First-principles data

We ran DFT-PBEsol on Mg2CdBeS4 [Cm, no. 8] and found that its volume per atom is 20.7 Å³/atom.
We ran EAM (force field) on PtAgCuAl [Pmmm] (at 6 GPa) (remark: doubtful: it relaxed to a cell whose proportions differ from the given one's by over 8%) and found that its volume per atom is 14.1 Å³/atom.
When SmMn2Si2 [I4/mmm, no. 139] (-2% biaxial strain in the (001) plane) is calculated with MACE-MPA-0 (machine-learned potential), the volume per atom is 15.9 Å³/atom.
When IrCoNi2Si4 [Pm, no. 6] is calculated with DFT-PBEsol, the volume per atom is 12.4 Å³/atom.
We ran EAM (force field) on Fe4Ni [Fmmm] and found that its volume per atom is 11.7 Å³/atom.
When ordered FeSe0.5Te0.5 [P4mm, no. 99] (-2.4% biaxial strain in the (001) plane) is calculated with DFT (LDA), the volume per atom is 17.8 Å³/atom.
We ran DFT-PBEsol on KCoNiIn9 [P-6m2] (-1.2% biaxial strain in the (10-10) plane) and found that its volume per atom is 22.7 Å³/atom.
We ran PBE+D3(BJ) on ordered Cd0.5Zn0.5Se [R3m, no. 160] (-1% biaxial strain in the (0001) plane) and found that its volume per atom is 25.1 Å³/atom.
When RhPb2 [I4/mcm, no. 140] is calculated with DFT-PBEsol, the volume per atom is 21.6 Å³/atom. As measured, it has a volume of 21.64 Å³/atom (diffraction).
We ran PBEsol+D3 on Na2O [Pn-3m, no. 224] and found that its volume per atom is 20.5 Å³/atom. Measurements on Na2O (Fm-3m) find a volume of 14.25 Å³/atom (diffraction).
We ran PET-OMat-S+D3(BJ) (machine-learned potential) on trigonal Te [P3_221, no. 154] (-2.25% biaxial strain in the (0001) plane) and found that its volume per atom is 32.3 Å³/atom. Measurements on unstrained Te (P3121) find a volume of 33.94 Å³/atom (diffraction).
We ran DFT-PBE on Ni2Ag3Cu2Ga [Pmmm] (at 6 GPa) and found that its volume per atom is 13.6 Å³/atom.
When NaSr2AsCl2 [P-6m2] is calculated with DFT-PBEsol, the volume per atom is 28.9 Å³/atom.
We ran DFT-PBEsol on TlGaBi2 [P4/mmm, no. 123] and found that its volume per atom is 27.6 Å³/atom.
When ordered SnZr0.5Ti0.5O3 [P4/mmm, no. 123] is calculated with MACE-MPA-0 (machine-learned potential), the volume per atom is 13.6 Å³/atom.
We ran DFT (LDA) on cubic Cu2Te and found that its volume per atom is 18.3 Å³/atom.
When hcp Hf [P63/mmc] is calculated with DFT (LDA), the volume per atom is 20.9 Å³/atom. As measured, Hf (P63/mmc) has a volume of 22.35 Å³/atom (diffraction).
When D022 NbPd3 [I4/mmm] (-0.8% biaxial strain in the (100) plane) is calculated with PET-OMat-S (machine-learned potential), the volume per atom is 15.6 Å³/atom. In the lab, unstrained NbPd3 (I4/mmm) shows a volume of 15.01 Å³/atom (diffraction).
We ran PBE+D3(BJ) on ordered NbW0.5Mo0.5Se4 [Imm2, no. 44] (-4.5% biaxial strain in the (010) plane) and found that its volume per atom is 19.0 Å³/atom.
We ran GFN1-xTB (tight binding) on ordered Ga0.5Al0.5P [P3m1, no. 156] and found that its volume per atom is 21.9 Å³/atom.
We ran DFT-PBEsol on cubic perovskite CaMoO3 [Pm-3m, no. 221] and found that its volume per atom is 12.1 Å³/atom. When CaMoO3 (Pnma) is measured, the volume is 11.84 Å³/atom (diffraction).
When spinel CoRh2O4 (-1.5% biaxial strain in the (001) plane) is calculated with PET-OMat-S (machine-learned potential), the volume per atom is 11.2 Å³/atom.
When Cs2Te3 [Cmc21] is calculated with DFT-PBEsol, the volume per atom is 42.6 Å³/atom.
When SmPd2Ga2 [I4/mmm, no. 139] is calculated with DFT-PBE, the volume per atom is 19.6 Å³/atom. As measured, SmPd2Ga2 (I4/mmm) has a volume of 18.52 Å³/atom (298 K, diffraction).
When B2 PdAl [Pm-3m, no. 221] is calculated with DFT-PBEsol, the volume per atom is 14.3 Å³/atom.
We ran PET-MAD-S 1.6+D3(BJ) (machine-learned potential) on Zn2PBr [R3m, no. 160] (+1% biaxial strain in the (0001) plane) and found that its volume per atom is 23.4 Å³/atom.
We ran DFT-PBEsol on 6H-SiC [P63mc] (+1.2% biaxial strain in the (11-20) plane) and found that its volume per atom is 10.5 Å³/atom. As measured, unstrained SiC (6-layer polytype, P63mc) has a volume of 10.36 Å³/atom (diffraction).
When MoRuSi [F-43m, no. 216] is calculated with DFT-PBE, the volume per atom is 16.3 Å³/atom.
When ordered Ga0.5Al0.5P0.5Sb0.5 [Pmm2, no. 25] is calculated with DFT-PBE, the volume per atom is 25.2 Å³/atom.
When ordered GaP0.5As0.5 [Pm, no. 6] is calculated with PET-OMat-S (machine-learned potential), the volume per atom is 22.3 Å³/atom.
When Si4Ge3C [P-43m, no. 215] (+1.5% biaxial strain in the (001) plane) is calculated with r2SCAN+rVV10, the volume per atom is 18.2 Å³/atom.
When CoNi3Si8 [C2/m, no. 12] is calculated with PET-MAD-S 1.6 (machine-learned potential), the volume per atom is 12.7 Å³/atom.